First-principles data

Calculations on the (10-10) surface of wurtzite ZnS in P63mc (13.1 Å film) with PBE0@PBE yield a calculated smallest direct gap of 4.233 eV. When bulk ZnS (2H, P63mc) is measured, the band gap is 3.91 eV (2 K, gap at Gamma).
Calculations on the (11-20) surface of Ga2PAs in P3m1 (7.9 Å film) with HSE06@PBE yield a calculated smallest direct gap of 2.441 eV. Experimentally, GaP0.5As0.5 (alloy, F-43m) has a smallest direct gap of 2.04 eV (polycrystal, 1e+17 carriers per cm³, 300 K, electroreflectance).
Calculations on the (100) Pb1 Se2 Sn1 surface in #129 (4.3 Å film) with LDA yield a calculated smallest direct gap of 1.379 eV.
With HSE06@PBE, we obtain for the (11-20) CuPt-ordered GaAlAs2 surface in #160 (8.0 Å film) a calculated smallest direct gap of 2.163 eV.
Calculations on the (100) surface of Mg2SnO4 in Pbam (7.8 Å film) with HSE06 yield a calculated smallest direct gap of 3.351 eV.
With HSEsol, we obtain for the (11-20) Al2 In1 P3 surface in #156 (4.0 Å film) a calculated smallest direct gap of 2.963 eV.
With LDA, we obtain for H4 K2 Pt1 in #139 a calculated smallest direct gap of 2.505 eV.
Calculations on the (11-20) As1 In2 P1 surface in #160 (6.4 Å film) with PBE yield a calculated smallest direct gap of 0.906 eV.
With PBEsol+D3(BJ), we obtain for the (11-20) Al1 As2 B1 surface in #160 (16.7 Å film) a calculated smallest direct gap of 0.709 eV.
With LDA, we obtain for the (10-10) surface of wurtzite InN in P63mc (6.1 Å film) a calculated smallest direct gap of 0.783 eV. As measured, bulk InN (P63mc) has a band gap of 0.67 eV (direct).
With PBE, we obtain for the (10-10) Ge1 Si1 surface in #166 (3.4 Å film, hydrogen-capped) a calculated smallest direct gap of 2.253 eV.
With HSE06, we obtain for a sheet of Mo1 Te4 W1 in #59 (2 layers) a calculated smallest direct gap of 1.474 eV.
With PBEsol, we obtain for the (0001) Bi2 Ca1 Mg2 surface in #164 (22.8 Å film) a calculated smallest direct gap of 0.586 eV.
Calculations on a sheet of Ga1 In1 S1 Se1 in #160 (2 layers) with PBE+D3(BJ) yield a calculated smallest direct gap of 1.214 eV.
Calculations on a sheet of CdI2-type HfS2 (3 layers) with LDA yield a calculated smallest direct gap of 1.782 eV.
With HSE06@PBE, we obtain for Hg1 Pb1 Se2 in #160 a calculated smallest direct gap of 1.221 eV.
With HSE06@PBE, we obtain for the (110) 3C-SiC surface (4.6 Å film, hydrogen-capped) a calculated smallest direct gap of 3.867 eV. Experiment gives bulk SiC (cubic, F-43m) a smallest direct gap of 6.0 eV (300 K).
With HSE06@PBE, we obtain for a sheet of S3 Sb2 in #166 (2 layers) a calculated smallest direct gap of 0.861 eV. When bulk S3 Sb2 (Pnma) is measured, the smallest direct gap is 1.72 eV (single crystal, optical absorption).
Calculations on the (11-20) Al2 C1 S1 surface in #160 (6.9 Å film) with r²SCAN yield a calculated smallest direct gap of 1.501 eV.
With HSE06@PBE, we obtain for H2CdO2 in P-3m1 a calculated smallest direct gap of 3.733 eV.
Calculations on the (110) La1 N1 O4 surface in #141 (10.0 Å film) with PBE0@PBE yield a calculated smallest direct gap of 6.063 eV.
Calculations on hexagonal La2O3 with PBEsol0 yield a calculated smallest direct gap of 6.144 eV. Measurements on La2O3 (C-form, Ia-3) find an optical gap of 5.6 eV (film, onset of strong absorption, UV absorption edge).
Calculations on the (001) Al2 O5 Si1 surface in #63 (9.1 Å film) with HSE06@PBE yield a calculated smallest direct gap of 7.258 eV. When bulk Al2 O5 Si1 (Pnma) is measured, the band gap is 9.1 eV (single crystal, XPS valence edge plus core-level electron energy loss onset).
Calculations on the (0001) beta-Ge3N4 surface in #176 (6.2 Å film) with HSE06@PBE yield a calculated smallest direct gap of 2.189 eV.